We ran PBE on thortveitite (Sc2Si2O7) [C2/m] and found that its V/N is 11.8 Å^3/atom. In the lab, it shows a volume of 11.47 Å³/atom (diffraction). When MgZnO2 [Pmn21] (-2.4% uniaxial strain along [001]) is calculated with r2SCAN+rVV10, the V/N is 11.6 Å^3/atom. When BaCaTi2O6 [Fm-3m] is calculated with PBE, the V/N is 12.4 Å^3/atom. We ran GFN1-xTB (tight binding) on Ga<sub>2</sub>InP<sub>3</sub> [P3m1] and found that its V/N is 23.4 Å^3/atom. When tetragonal LaC<sub>2</sub> [I4/mmm] is calculated with PBE+D3(BJ), the V/N is 16.8 Å^3/atom. Experiment gives it a volume of 16.95 Å³/atom (diffraction). When Sc2AgTiN4 [P-6m2] is calculated with PET-OMAD-S (machine-learned potential), the V/N is 12.7 Å^3/atom. When MgCd<sub>2</sub>Zn<sub>3</sub>O<sub>6</sub> [C222] ((010)-plane biaxial strain: +1%) is calculated with PET-MAD-S 1.6 (machine-learned potential), the V/N is 13.2 Å^3/atom. We ran LDA on AgCuSe [Cmcm] (under 5 GPa pressure) and found that its V/N is 16.7 Å^3/atom. Experiment gives AgCuSe (Pmmn) at ambient pressure a volume of 17.57 Å³/atom (diffraction). We ran GFN1-xTB (tight binding) on ZrSnPt<sub>2</sub>S<sub>8</sub> [C2/m] and found that its V/N is 19.6 Å^3/atom. When Sn<sub>2</sub>SSe [Pmm2] ((001)-plane biaxial strain: +1%) is calculated with PBE+rVV10L, the V/N is 26.4 Å^3/atom. We ran PET-MAD-S 1.6+D3(BJ) (machine-learned potential) on YSc2Al2N5 [Imm2] and found that its V/N is 10.8 Å^3/atom. We ran PET-OMat-S (machine-learned potential) on Ge<sub>3</sub>N<sub>4</sub> [I-43d] and found that its V/N is 11.6 Å^3/atom. We ran optB88-vdW on MgVAsO<sub>6</sub> [Cm] (under 1.5 GPa pressure) and found that its V/N is 11.2 Å^3/atom. We ran PBEsol on NbRu<sub>3</sub>O<sub>8</sub> [Cmmm] (under 6 GPa pressure) and found that its V/N is 10.5 Å^3/atom. We ran PBE+D3(BJ) on Mg<sub>2</sub>SnSe<sub>3</sub> [Immm] and found that its V/N is 23.0 Å^3/atom. When NbAsP [Cm] (under 8 GPa pressure) is calculated with PET-MAD-S 1.6 (machine-learned potential), the V/N is 16.2 Å^3/atom. We ran PET-OMat-S+D3(BJ) (machine-learned potential) on HfSnS2Se2 [P2/m] and found that its V/N is 23.7 Å^3/atom. We ran MACE-MPA-0 (machine-learned potential) on Pb<sub>2</sub>ZrTiO<sub>6</sub> [P4mm] and found that its V/N is 14.7 Å^3/atom. We ran PBE on Sc<sub>2</sub>AlN<sub>3</sub> [I4/mmm] ((110)-plane biaxial strain: -1.2%) and found that its V/N is 10.5 Å^3/atom. When ZrTa3C4 [C2/m] (+1% biaxial strain in the (001) plane) is calculated with PET-OMat-S (machine-learned potential), the V/N is 11.8 Å^3/atom. We ran MACE-MPA-0 (machine-learned potential) on PdNiSi<sub>2</sub> [Pmn2<sub>1</sub>] (-0.5% [001] uniaxial strain) and found that its V/N is 13.5 Å^3/atom. We ran SevenNet-l3i5 (machine-learned potential) on Cu<sub>3</sub>S<sub>2</sub>Se [P-6m2] ((0001)-plane biaxial strain: -1.5%) and found that its V/N is 17.7 Å^3/atom. When half-Heusler MgAuSn [F-43m] (under 6 GPa pressure) is calculated with PBE+D3(BJ), the V/N is 21.0 Å^3/atom. In experiments on MgAuSn (F-43m) at ambient pressure, the volume is 21.95 Å³/atom (diffraction). We ran WC on BiSi<sub>3</sub> [Im-3m] ((001)-plane biaxial strain: +2%) and found that its V/N is 21.4 Å^3/atom. We ran PBEsol on TaNbV2O10 [P4] and found that its V/N is 13.2 Å^3/atom. We ran optB88-vdW on WS<sub>3</sub> [Pm-3m] and found that its V/N is 25.8 Å^3/atom. When Sr<sub>2</sub>TaSnO<sub>6</sub> [P4/mmm] is calculated with PBE, the V/N is 14.3 Å^3/atom. When NiCo<sub>3</sub>Si<sub>8</sub> [Cmmm] is calculated with GFN1-xTB (tight binding), the V/N is 13.9 Å^3/atom. We ran SevenNet-l3i5 (machine-learned potential) on Zr<sub>2</sub>WTiSi<sub>4</sub> [Pm] (-1.6% [100] uniaxial strain) and found that its V/N is 16.0 Å^3/atom. We ran MACE-MPA-0 (machine-learned potential) on AgCrO<sub>2</sub> [C2/m] ((100)-plane biaxial strain: -1%) and found that its V/N is 12.6 Å^3/atom. In experiments on unstrained AgCrO2 (R-3m), the volume is 11.90 Å³/atom (diffraction). When TiHfSe<sub>4</sub> [P-3m1] is calculated with rev-vdW-DF2, the V/N is 23.1 Å^3/atom. We ran PBE on Li<sub>6</sub>Hf<sub>2</sub>O<sub>7</sub> [C2/c] (-1.2% [100] uniaxial strain) and found that its V/N is 10.3 Å^3/atom.